DFT results

- PaRe (Cmcm): DFT-r2SCAN shear modulus G 38 GPa, elastic modulus 105 GPa
- BaSn3 (I4/mmm, #139): DFT-r2SCAN total magnetic moment per atom 0.0 Bohr magnetons per atom
- Na2La3Fe3O12 (P1, #1): r2SCAN+U volume 12 Å^3/atom
- FeNiSi (P63/mmc, #194), double counting: fixed, kelvin: 600: PBEsol+DMFT at 600 K with a fixed double counting, paramagnetic paramagnetic DMFT band gap 0.0 eV, ratio of the DMFT effective mass to the band mass 2.8, electronic specific heat coefficient γ per formula unit from dynamical mean-field theory 40.7 mJ/(mol K²), DMFT long-time local moment along one axis in the paramagnetic state, maximum over sites 1.4 μB, maximum instantaneous local moment along a single axis (DMFT) 2.10 μB
- LuScIrPt (F-43m, #216): DFT-PBE mass density 13.59 g/cc, energy above the convex hull of competing phases 88 meV atom⁻¹, cohesive energy per atom 6.35 eV atom⁻¹, density of states at the Fermi level 0.52 per eV per atom
- CuZn2AlSe4 (I-42m, #121): DFT-r2SCAN volume 22 Å^3/atom
- TaIrGe (P63mc), no spin: DFT-r2SCAN mass density 15.07 g/cc, cohesive energy per atom 6.78 eV atom⁻¹, density of states at the Fermi level 0.166 per eV per atom
- Y2Ni2In (P4/mbm, #127): DFT-r2SCAN volume 20 Å^3/atom
- K2NiF4-type barium orthoplumbate, compare: elements: DFT-PBE equilibrium volume V_0 (GGA-PBE) 18.28 Å^3/atom, energy of formation calculated with the PBE functional -1.971 eV atom⁻¹ [experimental value: volume = 17.53 Å³/atom (diffraction)]
- EuAsO4 (europium(III) arsenate) (Cmcm, #63): DFT-r2SCAN largest atom-resolved magnetic moment 5.96 μB, saturation magnetisation μ_0M_s 0.79 T, E(lowest non-FM order) − E(FM) 2 meV per magnetic atom
- PbF2 (lead difluoride) (P4/nmm, #129), compare: structure: RPBE against the same structure RPBE energy relative to the lower-energy structure reported for its trial 76 meV atom⁻¹
- MgIn2Se4 (magnesium indium selenide) (I-4, #82): r2SCAN+rVV10 mass density 4.80 g/cc, energy above the convex hull of competing phases 11 meV atom⁻¹, cohesive energy per atom 3.47 eV atom⁻¹